DFT results

ReMoS2Se2 (Pm) by PBE+D3(BJ) => average Re-site bond length (6 nearest neighbors) 2.474 angstrom
In₆PAs₄Sb (#146) by PBE => E_form -0.20 eV per atom
ScGe2SbTe5 (P3m1), -2% biaxial strain in the (0001) plane by LDA => computed band gap Eg 0.31 eV
TaAg₃ (#221), -1.5% [111] uniaxial strain by PBE => computed band gap Eg 0.00 eV
ZrSnS4 (P-4m2) by MACE-MPA-0 (machine-learned potential) (remark: without LO-TO splitting) => ω_max(Γ) 299 cm⁻¹
MgNb₂O₅ (#63) by SevenNet-l3i5 (machine-learned potential) => V/N 12.7 A^3/atom
Ga₂TeSe (#156), P3m1-ordered, unlike-pair fraction 33% by PBE+D3(BJ) => energy relative to the P3m1 ordering with 0% unlike pairs 0.276 meV atom⁻¹
Li₂BaTa₂O₇ (#139) by MACE-MPA-0+D3(BJ) (machine-learned potential) => E_form -2.98 eV per atom
Zr₃TiS₄Se₄ (#156) by PBE+D3(BJ) => E_form -1.43 eV per atom
SnV₄Ge₅ (#44), at the lattice parameters of SnSi₄Ge₅ by PBEsol (remark: doubtful) => DOS within ~0.2 eV of EF 0.860 states/eV per atom, spin polarization P close to the Fermi level 11.81 %, maximum local spin moment 1.039 μB
Ta₆CN₂ (#149) by PET-OMAD-S (machine-learned potential) => frequency of the lowest Γ-point optical mode (negative values denote imaginary frequencies) 104.5 cm⁻¹
LuYO₃ (#156) by PBE => hole effective mass (harmonic mean over directions) 0.904 mₑ
W₆Mo (#69), under biaxial strain of -1% in the (010) plane by PBE => computed band gap Eg 0.00 eV
Li2TaNbO6 (C2/m), -1.2% uniaxial strain along [100] by PET-OMat-S (machine-learned potential) => V/N 12.7 A^3/atom
w-BN, -1.5% [11-20] uniaxial strain by non-SCC DFTB (tight binding) => elastic strain energy 3.176 meV atom⁻¹, longitudinal stress in uniaxial tension (+) or compression (−) -10.93 GPa
Sb (Pm-3m) by PBE => crystallographic density Dx 6.780 g/cm³, mean nearest-neighbour (NN) spacing 3.101 angstrom, lattice parameter a 3.101 angstrom, average Sb-site bond length (6 nearest neighbors) 3.101 angstrom [measured: a = 3.16 Å (diffraction); Sb (R-3m): density = 6.69 g/cm³ (300 K)]
ScGaN₂ (#156), under biaxial strain of +2% in the (11-20) plane by PBE (remark: without LO-TO splitting) => ω_max(Γ) 586 cm⁻¹
NbPtSSe3 (P3m1), on the lattice of VPtSSe3 by PBE+D3(BJ) => mean nearest-neighbour (NN) spacing 2.512 angstrom, average Nb-site bond length (6 nearest neighbors) 2.563 angstrom
GeSi₂N₄ (#6) by r2SCAN+rVV10 => computed smallest direct gap 4.452 eV
Pb₂HfTiO₆ (#160), under biaxial strain of +1.5% in the (11-20) plane by PBEsol => lattice strain perpendicular to the (11-20) planes -1.123 %
MgI₂, ultrathin sheet, uniaxially strained in-plane by +1.6%, normal to a shortest lattice vector, remaining dimensions unchanged by MACE-MPA-0 (machine-learned potential) => elastic strain energy 1.234 meV atom⁻¹, uniaxial membrane stress (negative in compression) 0.469 N/m
CuPt-ordered InGaSb2 (R3m), at 2 GPa by MACE-MPA-0 (machine-learned potential) => V/N 31.6 A^3/atom
SnGe₉Si₂ (#156), under biaxial strain of +1.2% in the (0001) plane by GFN1-xTB (tight binding) => elastic strain energy 2.915 meV atom⁻¹, direction-averaged in-plane stress σip (positive for tension) 1.567 GPa
GaAlNSb (#25) by PBE => crystallographic density Dx 5.095 g/cm³, mean nearest-neighbour (NN) spacing 2.159 angstrom, lattice parameter a 3.295 angstrom, unit-cell parameter b 4.024 angstrom, cell parameter along the c axis 5.713 angstrom, average Sb-site bond length (4 nearest neighbors) 2.720 angstrom
ZnGeN2 (P3m1) by LDA (remark: doubtful: it includes the strain energy of another functional's geometry) => E_form -0.29 eV per atom
InGaAl₂P₄ (#6) by PBE0@PBE => computed band gap Eg 2.67 eV
InN (F-43m) by PET-OMat-S+D3(BJ) (machine-learned potential) => V/N 15.8 A^3/atom [measured: InN (P63mc): volume = 15.39 Å³/atom (diffraction)]
Cs3AuSe (P63/mmc) by PBE (remark: doubtful: it includes the strain energy of another functional's geometry) => E_form -0.63 eV per atom
In8As5Sb3 (Pm), +3% biaxial strain in the (100) plane by PBE => V/N 33.5 A^3/atom
CTe₃Se (#8) by MACE-MPA-0 (machine-learned potential) (remark: doubtful: it includes the strain energy of another functional's geometry) => E_form 0.65 eV per atom
HfS₂, ultrathin sheet, uniaxial ΔL/L0 = +0.75% along the in-plane direction orthogonal to a shortest lattice vector by PBEsol (remark: without LO-TO splitting) => ω_max(Γ) 323 cm⁻¹
Al₃PAsSb (#156) by PBE => frequency of the lowest Γ-point optical mode (negative values denote imaginary frequencies) 55.55 cm⁻¹